Computed values

According to MS-PBEl, the (100) surface of SrNbIr [P4/nmm] (4.5 Å film) has a work function of 2.26 eV.

According to MACE-MPA-0 (machine-learned potential), a neutral barium vacancy defect (site 2 of 2) in Ba2BiNbO6 (barium bismuth niobium oxide) [R3, no. 146] (30-atom cell, from the pure elements) has a formation energy of 5.39 eV.

According to PBEsol, the (100) surface of AuSnBi2 [Pmmn] (5.9 Å film) has a work function of 4.27 eV.

At the rev-vdW-DF2 level, a thin (001)-oriented layer of BaCuSe2 (barium copper selenide) (about 9 Å thick (on the ordered crystal's own axes), with Te for the outermost Se) shows a density of states within about 0.2 eV of the Fermi level of 0.358 states/eV per atom.

At the vdW-DF2 level, manganese substituting for iron in Fe-Ni-W compound FeNi2W [P4/mmm, no. 123] (25% Mn) shows a density of states within about 0.4 eV of the Fermi level of 0.810 states/eV per atom.

According to GW (G0W0@HSE06), BaIn2O4 [P21/m] has a calculated band gap of 4.15 eV. In experiments on BaIn2O4 (monoclinic, P21/c), the band gap is 2.8 eV (powder, diffuse reflectance).

According to TASK, erbium substituting for scandium in Sc-Co-Ga compound Sc2Co3Ga [R-3m, no. 166] (1 in 8) has a largest spin moment on one atom of 2.666 μB.

According to PBEsol+DMFT, quadruple perovskite V4AgCu3O12 has a calculated band gap of 0.00 eV.

At the PBEsol level, the Mg-Cd-Sc-In compound Mg2CdSc6In3 [C2/m, no. 12] shows a density of states within about 0.4 eV of the Fermi level of 0.889 states/eV per atom, a shear modulus (Hill average) of 36.78 GPa, a Young's modulus (Hill average) of 93.28 GPa, a highest zone-centre vibration of the computed cell of 285.3 cm⁻¹, a Poisson's ratio (Hill average) of 0.268 and a longitudinal speed of sound in a polycrystal of 4.841 km/s.

At the mBEEF level, K2Sb2STe3 [P1, no. 1] (remark: doubtful: it includes the strain energy of another functional's geometry) shows a formation energy of -0.66 eV/atom.

According to PBEsol, a neutral copper vacancy defect in Hf-Cu-Ga compound Hf4CuGa [P4/mcc, no. 124] (24-atom cell, from the pure elements) has a formation energy of 1.36 eV.

According to PBEsol+SOC, FeLaSrBaO6 [F-43m, no. 216] (remark: not the ground state) has a magnetic moment of 0.30 μB/atom.

At the r²SCAN level, lithium substituting for titanium (6-fold site) in Ti3C2Si [P6_3/mmc, no. 194] (16.7% Li) shows a density of states within about 0.4 eV of the Fermi level of 0.315 states/eV per atom.

According to MS1, bismuth substituting for tellurium in Cd4Se3Te [Pc, no. 7] (1 in 4) (remark: doubtful: the moment doesn't fit the electron count, so bands are partly filled on this k-mesh) has a net spin moment of the cell of 0.804 μB and a largest spin moment on one atom of 0.201 μB.

According to LAK, Zr substituting for Ba in BaSi2 [P4332] (1 in 8) (remark: doubtful: it includes the strain energy of another functional's geometry) has a substitution energy of 2.07 eV.

At the PBEsol level, silver indium selenide [R-3m, no. 166] shows a volume of 21.7 Å³/atom. When AgInSe2 (I-42d) is measured, the volume is 27.27 Å³/atom (diffraction).

According to MACE-MPA-0 (machine-learned potential), FeNi2 [Cmcm] has a volume of 11.3 Å³/atom.

At the PBEsol level, a (1 1 0) slab of Sc-Zr-Zn compound Sc4ZrZn [P4/mmm, no. 123] (6.8 Å film) shows a surface energy of 1.35 J/m2.

At the HSE12 level, a neutral Ir vacancy (next to 12 Ir) in Ir3Pt [P4/mmm] (48-atom cell) shows a density of states within about 0.4 eV of the Fermi level of 0.740 states/eV per atom.

According to r²SCAN, arsenic substituting for aluminum (next to 6 Al and 8 Ru) in Ru-Al compound Ru2Al3 [I4/mmm, no. 139] (6.67% As) has a lattice constant a of 3.070 Å, a lattice constant c of 14.35 Å, a mean distance from the doped site to its 14 nearest neighbours of 2.797 Å and a change in volume per atom of 0.040 %.

At the r²SCAN level, a neutral Ge vacancy (site 2 of 2) in La8Ge5As [I-4] (28-atom cell) shows a density of states within about 0.4 eV of the Fermi level of 0.791 states/eV per atom.

At the r²SCAN level, tantalum substituting for titanium in Ti-Ir-Zn compound TiIrZn2 [F-43m, no. 216] (1 in 8) shows a density of states within about 0.4 eV of the Fermi level of 0.596 states/eV per atom.

According to SOGGA, the (11-20) surface of WTi2SiC4 [P3m1] (6.5 Å film) (remark: doubtful: it includes the strain energy of another functional's geometry) has a surface energy of 2.10 J/m2.

At the mBEEF level, a (1 1 0) slab of Nb-Mo compound Nb4Mo [I4/m, no. 87] (5.1 Å film) shows a work function of 3.87 eV.